Calculated properties

A self-trapped electron in C3H12NNaO8P2 in P-1 was studied in r2SCAN+rVV10 (remark: no self-trapped carrier was found), where its trapping energy equals 0.00 eV. The (11-1) surface of Cu2CdSnTe3S in Cm (ending in Cu over Te, from the bulk band edges) was studied in r2SCAN+rVV10, where its E_vac − E_CBM equals 5.0 eV. Within r2SCAN with HSE06 band edges, an antimony atom occupying a tellurium lattice site in magnesium orthotellurate (Mg3TeO6) in #148 (3a position with (x, y, z) = (0, 0, 0)) (remark: further charges may be stable) is found to have a no. of unpaired e⁻ (charge 0) of 1 and a no. of unpaired e⁻ (charge -1) of 0.00. Ag vacancy in Ag2Al2Se3S in C2 (in the growth that favours it most) was studied in r2SCAN with HSE06 band edges, where its energy of defect formation with the Fermi level at the gap centre equals 0.01 eV. cobalt dioxide (CoO2) in #12 was studied in r2SCAN+U+rVV10, where its average volume per atom equals 10 Å³ per atom. As measured, CoO2 (Cm) has a volume of 10.12 Å³/atom (diffraction). Within DFT-r2SCAN, the (100) surface of SrAu3Ge in P4/nmm (ending in half a plane of Au over SrAuGe) is found to have a surface formation energy of 0.7 J/m^2. Migration of the chromium interstitial in 4H-silicon carbide (1+ charge state, unpaired electrons: 1) was studied in CCSD(T) embedded in RPA+ (remark: If the spin changes on the way, to 3 unpaired electrons, the barrier in r2SCAN could be as low as 3.01 eV; If the spin changes on the way, to 3 unpaired electrons, the barrier in HSE06 could be as low as 3.01 eV; If the spin changes on the way, to 5 unpaired electrons, the barrier in r2SCAN in the smaller cell could be as low as 3.12 eV; this method missed its lab check), where its energy barrier for diffusion within the (0 0 1) plane equals 3.54 eV. A random alloy of MgAlRhO4 in Fd-3m was studied in DFT-r2SCAN, where its formation energy equals -2.4 eV atom⁻¹. Within r2SCAN+rVV10 with HSE06 band edges, Mg on Ga's site in CuGaTeSe in Cc (in the growth that favours it most) is found to have a charge-state 0 formation energy (E_F at the VB maximum) of 0.95 eV and a charge-state -1 formation energy (E_F at the VB maximum) of 0.99 eV. Within DFT-HSE06, a nitrogen atom occupying an oxygen lattice site in zinc oxide (ZnO) in #186 (2b site (1/3, 2/3, 0.96)) is found to have a (1−/0) CTL above the VBM of 1.45 eV and a (1−/0) CTL below the CBM of 0.98 eV. When ZnO (wurtzite, P63mc) is measured, the defect level above the valence band is 209 meV, or 0.209 eV (for N, acceptor, bulk ZnO, DAP photoluminescence). A missing vanadium atom in α-magnesium pyrovanadate (atomic position 4e: 0.36, 0.74, 0.03) was studied in r2SCAN with HSE06 band edges (remark: further charges may be stable), where its free-to-bound emission linewidth at 300 K (hole capture in charge state -1) equals 0.75 eV. Within r2SCAN with HSE06 band edges, a missing germanium atom in chalcopyrite zinc germanium arsenide is found to have a no. of unpaired e⁻ (charge 0) of 0.00, a no. of unpaired e⁻ (charge -2) of 0.00 and a no. of unpaired e⁻ (charge -3) of 1. The (110) surface of LiCaUF8 in I-4 (ending in F over F and F, from the bulk band edges) was studied in DFT-HSE06, where its E_vac − E_CBM equals 6.3 eV. Within DFT-r2SCAN, Sr7Hf(BO3)6 in #148 is found to have a formation energy of -3.1 eV atom⁻¹. Within DFT-r2SCAN, the (001) surface of CaMgP2O7 in P-1 (ending in 2 O over O, from the bulk band edges) is found to have an E_vac − E_CBM of 1.7 eV. A neutral missing sulfur atom in NiV2S4 in #12 (Wyckoff position 4i (0.37, 0, 0.02), S-rich limit) was studied in DFT-r2SCAN, where its defect formation energy (no ionic relaxation) equals 2.85 eV and its ΔM_tot equals 2 μ_B. Ti on Hf's site next to interstitial O in HfO2 in Pca21 was studied in DFT-HSE06 (remark: Ti_Hf–O_i(-6) may not be converged; shallow levels aren't counted), where its lowest charge at which the defect is stable equals -6 e. Within DFT-r2SCAN, a V12CrSi3(0 1 0) slab in #47 (top layer 2 V, then V4CrSi) is found to have a workfunction of 3.6 eV. Within DFT-HSE06, the (10-1) surface of LiMo2SbO8 in C2/c (ending in 2 O over O, from the bulk band edges) is found to have an ionization potential (IP) of 7.9 eV. Within r2SCAN+rVV10 with HSE06 band edges, a lanthanum atom occupying a strontium lattice site in Sr3ScP3 in #14 (Wyckoff position 4e (0.4, 0.23, 0.92), at the chemical potential limit most favorable to the defect) (remark: further charges may be stable) is found to have an energy of defect formation with the Fermi level at the gap centre of 0.33 eV. Within DFT-r2SCAN, a rhenium atom occupying a tungsten lattice site paired with a missing tungsten atom in 2H-tungsten diselenide (remark: at or just beyond a band edge in HSE06) is found to have a (0/1+) CTL above the VBM of -0.19 eV and a (3−/2−) CTL above the VBM of 1.26 eV. A germanium atom occupying a sulfur lattice site in cubic zinc sulfide was studied in DD-RSH-CAM, where its (0/1+) CTL above the VBM equals 1.86 eV, its (0/1+) CTL below the CBM equals 2.23 eV, its (1−/0) CTL above the VBM equals 2.49 eV, its (1−/0) CTL below the CBM equals 1.60 eV, its (2−/1−) CTL above the VBM equals 3.26 eV and its (2−/1−) CTL below the CBM equals 0.82 eV. a SrMg9Al2(1 0 1) slab in #141 (top layer 2 Mg, then Al) was studied in DFT-r2SCAN, where its workfunction equals 3.6 eV. A missing thallium atom in C6H3Cl2OTl in #14 (Δμ from equilibrium with the host's decomposition products) was studied in r2SCAN+rVV10 with HSE06 band edges (remark: further charges may be stable), where its charge-state 0 formation energy (E_F at the VB maximum) equals 0.04 eV and its charge-state -1 formation energy (E_F at the VB maximum) equals 1.23 eV.